Computed values

We ran HSEsol on titanium dibromide (TiBr₂) in No. 164 and found that its site-resolved spin magnetic moment of Ti is 1.55 μB. We ran vdW-DF-cx on Pd₂TiIn in No. 225 and found that its site-resolved spin magnetic moment of Ti is 0.00 μB. When A15 Ti₃Ir is calculated with revPBE+D3, the site-resolved spin magnetic moment of Ti is 0.00 μB. We ran BEEF-vdW on TiAu₂ in No. 139 and found that its site-resolved spin magnetic moment of Ti is 0.61 μB. We ran PBEsol on pentatitanium trisilicide (Ti₅Si₃) in No. 193 and found that its site-resolved spin magnetic moment of Ti is 0.00 μB. When Ti4Ni2O in Fd-3m is calculated with r²SCAN0, the site-resolved spin magnetic moment of Ti is 0.56 μB and the site-resolved spin magnetic moment of Ni is 0.70 μB. We ran RPBE on B19 TiPt in No. 51 and found that its site-resolved spin magnetic moment of Ti is 0.00 μB. When titanium oxybromide (TiOBr) in No. 59 is calculated with r2SCAN, the site-resolved spin magnetic moment of Ti is 0.66 μB. We ran rev-vdW-DF2 on half-Heusler titanium cobalt antimonide and found that its site-resolved spin magnetic moment of Ti is 0.00 μB and its site-resolved spin magnetic moment of Co is 0.00 μB. When L10 TiRh is calculated with PBE0, the site-resolved spin magnetic moment of Ti is 0.23 μB. When C14 TiCr₂ is calculated with PBE+D3, the site-resolved spin magnetic moment of Ti is 0.00 μB and the site-resolved spin magnetic moment of Cr is 0.00 μB. When corundum-type Ti2O3 in R-3c is calculated with LDA, the site-resolved spin magnetic moment of Ti is 0.00 μB. We ran rVV10 on rhombohedral TiF3 in R-3c and found that its site-resolved spin magnetic moment of Ti is 0.72 μB. We ran r²SCAN0 on CsCl-type TiFe and found that its site-resolved spin magnetic moment of Ti is 1.55 μB and its site-resolved spin magnetic moment of Fe is 3.01 μB. We ran r2SCAN on Ti₅Ge₃ in No. 193 and found that its site-resolved spin magnetic moment of Ti is 0.00 μB. We ran PBE0 on TiOCl in Pmmn and found that its site-resolved spin magnetic moment of Ti is 0.68 μB. When B2 TiCo is calculated with AM05, the site-resolved spin magnetic moment of Ti is 0.00 μB and the site-resolved spin magnetic moment of Co is 0.00 μB. When TiMn2 in P63/mmc is calculated with LDA, the site-resolved spin magnetic moment of Ti is 0.00 μB and the site-resolved spin magnetic moment of Mn is 0.00 μB. We ran MS2 on perovskite YTiO₃ and found that its site-resolved spin magnetic moment of Ti is 0.65 μB. Experimentally, it has an ordered moment of 0.753 μB (for Ti, the component along the 7.6 Å axis, at 2 K, by neutron diffraction, on a powder). When CdI2-type TiCl2 in P-3m1 is calculated with vdW-DF-cx, the site-resolved spin magnetic moment of Ti is 0.00 μB. When α-TiPd is calculated with PBE0, the site-resolved spin magnetic moment of Ti is 1.00 μB. When Na₂Ti₂Sb₂O in No. 139 is calculated with PBE+D3, the site-resolved spin magnetic moment of Ti is 0.24 μB. When half-Heusler TiNiSb is calculated with LAK, the site-resolved spin magnetic moment of Ti is 0.55 μB. When Ti₂Ga in No. 194 is calculated with AM05, the site-resolved spin magnetic moment of Ti is 0.00 μB.